Simulation summary

The (100) surface plane of YPtAg2 in I4/mmm (d_slab = 8.0 Å) was studied in DFT-r2SCAN, where its E_vac − E_F equals 3.85 eV. The (100) surface of Sc2Ni2Si in Immm (5.8 Å film) was studied in DFT-HSE06, where its E_vac − E_F equals 4.00 eV. Experimentally, NiSi (Pnma) has a work function of 4.82 eV. Within DFT-PBEsol, the (100) surface plane of NiSi in Pmmn (d_slab = 8.8 Å) is found to have an E_vac − E_F of 4.84 eV. Within TM, the (11-20) surface of TiPo in P63/mmc (5.6 Å film) is found to have an E_vac − E_F of 3.89 eV. The (110) surface plane of Ba2SrMg in P4mm (d_slab = 15.0 Å) was studied in DFT-r2SCAN, where its E_vac − E_F equals 2.48 eV. As measured, IrSi (Pnma) has a work function of 5.08 eV (photoemission in UHV). The (010) surface plane of orthorhombic IrSi (d_slab = 6.5 Å) was studied in r2SCAN+SOC, where its E_vac − E_F equals 4.83 eV. A slab cut parallel to the (10-10) plane of Zr2NiZn3 (about 9 Å thick, orientation given in the ordered crystal's axes, with mercury in place of the outermost zinc) was studied in DFT-PBEsol, where its E_vac − E_F equals 3.94 eV. The (100) surface plane of rutile-type CrO2 (d_slab = 8.8 Å) was studied in rev-vdW-DF2+U, where its E_vac − E_F equals 7.01 eV. The (11-20) surface of Sc3Zr in P-6m2 (9.8 Å film) was studied in DFT-r2SCAN, where its E_vac − E_F equals 3.15 eV. Within DFT-PBEsol, the (001) surface plane of Ir2Rh in Immm (d_slab = 16.2 Å) is found to have an E_vac − E_F of 4.97 eV. Within r2SCAN+SOC, the (100) surface plane of Pd7GaAs2 in I4/mmm (d_slab = 3.9 Å) is found to have an E_vac − E_F of 4.74 eV. Within r2SCAN+rVV10, the (110) surface plane of TaMnFeSn in F-43m (d_slab = 10.7 Å) is found to have an E_vac − E_F of 4.65 eV. The (110) surface plane of V4CrCo in P4/mmm (d_slab = 4.1 Å) was studied in DFT-r2SCAN, where its E_vac − E_F equals 4.52 eV. The (110) surface plane of HfPdZn2 in F-43m (d_slab = 6.7 Å) was studied in DFT-PBEsol, where its E_vac − E_F equals 4.20 eV. The (001) surface plane of Rh4InSe8 in F-43m (d_slab = 5.3 Å) was studied in r2SCAN+D3(BJ)-ATM, where its E_vac − E_F equals 5.06 eV. Within r2SCAN+rVV10, the (100) surface plane of MnAl3 in P4_2/mnm (d_slab = 12.4 Å) is found to have an E_vac − E_F of 3.82 eV.